Li₂PdO₂ (Immm) / PBE0@PBE / theoretical E_g (direct): 4.456 eV
ordered Si₀.₅Ge₀.₅O₂ (P2₁/c), (001)-plane biaxial strain: +0.75% / PBE / average volume per atom: 9.0 Å³/atom
Cd₃S₂Se (C2/m), (001)-plane biaxial strain: -1.2% / PBEsol / E_strain: 2.740 meV per atom / direction-averaged in-plane stress σ_ip (positive for tension): -1.591 GPa
1T-SnSe₂ (P-3m1), (0001)-plane biaxial strain: -2% / PBE+D3(BJ) / average volume per atom: 25.0 Å³/atom; vs measured: unstrained SnSe2 (P-3m1): volume 25.73 Å³/atom (diffraction)
fluorite-type LaH2 (Fm-3m) / r²SCAN / average volume per atom: 15.2 Å³/atom; vs measured: volume 15.17 Å³/atom (diffraction)
orthorhombic WTe₂, (001)-plane biaxial strain: -3.6% / MS2 / density of states within about 0.4 eV of the Fermi energy: 0.240 states/eV per atom
MoReS3Te (P3m1), at 0.5 GPa / PBE+D3(BJ) / lattice parameter along the a axis: 3.279 Å / unit-cell parameter c: 12.14 Å / density ρ: 7.433 g cm⁻³ / average nearest-neighbour interatomic distance: 2.449 Å / minimum first-shell distance around Mo: 2.406 Å / largest Mo–ligand distance in the first coordination shell: 2.707 Å
Pb₃Fe₂CrO₈ (P2₁) / r²SCAN / largest atomic spin magnetic moment: 4.040 Bohr magnetons
GeBiSbTe₄, sheet, strained +3% along both in-plane axes / PBE0@PBE (remark: doubtful) / electron affinity χ: 4.28 eV
InAuS (Cmme) / SevenNet-0 (machine-learned potential) / wavenumber of the lowest-lying optical phonon at the Brillouin zone centre (negative if imaginary): -36.74 1/cm
YAlN₂ (R-3m) / WC / formation enthalpy: -1.39 eV per atom
ZrSe₂ (P2₁/c) / GFN1-xTB (tight binding) / K_0: 46 GPa
Li₂La₂GaSi₂ (Cmc2₁) / PET-OMat-S (machine-learned potential) / wavenumber of the lowest-lying optical phonon at the Brillouin zone centre (negative if imaginary): 58.62 1/cm
simple cubic As / PBE / density of states within about 0.2 eV of the Fermi energy: 0.441 states/eV per atom / Voigt–Reuss–Hill shear modulus: 38.65 GPa / aggregate Young's modulus Y (VRH): 99.59 GPa / C11: 168.9 GPa / C12: 33.12 GPa / C44: 26.02 GPa; vs measured: As (R-3m): Young's modulus 75.8 GPa
cubic perovskite CsCaF3 (Pm-3m) / WC / theoretical E_g (direct): 7.163 eV
Sc₃In₂Al₃N₈ (Cm) / PET-OMat-S (machine-learned potential) / formation enthalpy: -1.01 eV per atom